C7H6N4S (P-1): calculated and measured properties

Volume: calculated: r2SCAN+rVV10 10.49 Å³/atom; DFT (LDA) 9.787 Å³/atom; r2SCAN+D3(BJ) 10.65 Å³/atom; rVV10 10.58 Å³/atom; r2SCAN+D4 10.75 Å³/atom; PET-OMat-S+D3(BJ) (machine-learned potential) 10.9 Å³/atom | measured: 11.13 Å³/atom (100 K, diffraction)